How well do first-principles methods describe Cs2W3O9(TeO3) (P63)?

### Volume
| source | value | notes |
|---|---|---|
| vdW-DF2 | 17.4 Å³/atom | calculated |
| PBE0 | 16.48 Å³/atom | calculated |
| vdW-DF3-opt2 | 16.03 Å³/atom | calculated |
| BEEF-vdW | 17.36 Å³/atom | calculated |
| optB88-vdW | 16.26 Å³/atom | calculated |
| HSE06 | 16.51 Å³/atom | calculated |
| rev-vdW-DF2 | 16.17 Å³/atom | calculated |
| LDA | 15.22 Å³/atom | calculated |
| PBE | 17.06 Å³/atom | calculated |
| BLYP | 17.88 Å³/atom | calculated |
| r2SCAN+D3 | 15.99 Å³/atom | calculated |
| PBEsol | 16 Å³/atom | calculated |
| LAK | 16.51 Å³/atom | calculated |
| r²SCAN | 16.26 Å³/atom | calculated |
| expt. | 16.03 Å³/atom | 296 K, diffraction |

### Lattice constant a
| source | value | notes |
|---|---|---|
| HSE06+D3 | 7.292 Å | calculated |
| PBE0 | 7.325 Å | calculated |
| LDA | 7.282 Å | calculated |
| optB86b-vdW | 7.366 Å | calculated |
| r²SCAN | 7.337 Å | calculated |
| PBE+U | 7.392 Å | calculated |
| PBEsol | 7.338 Å | calculated |
| LAK | 7.374 Å | calculated |
| PBE | 7.409 Å | calculated |
| r2SCAN+D4 | 7.329 Å | calculated |
| PBE+D3 | 7.382 Å | calculated |
| vdW-DF3-opt2 | 7.362 Å | calculated |
| revPBE+D3 | 7.4 Å | calculated |
| HSE06 | 7.324 Å | calculated |
| expt. | 7.328 Å | 296 K, diffraction |

### Lattice constant c
| source | value | notes |
|---|---|---|
| PBEsol | 12.35 Å | calculated |
| PBE0 | 12.77 Å | calculated |
| LDA | 11.94 Å | calculated |
| PBE | 12.92 Å | calculated |
| PBE+U | 13 Å | calculated |
| PBE+D3 | 12.51 Å | calculated |
| revPBE | 13.51 Å | calculated |
| r²SCAN | 12.55 Å | calculated |
| r2SCAN+rVV10 | 12.29 Å | calculated |
| r2SCANh | 12.55 Å | calculated |
| HSEsol | 12.38 Å | calculated |
| vdW-DF-cx | 12.3 Å | calculated |
| optB86b-vdW | 12.34 Å | calculated |
| BEEF-vdW | 13.05 Å | calculated |
| expt. | 12.408 Å | 296 K, diffraction |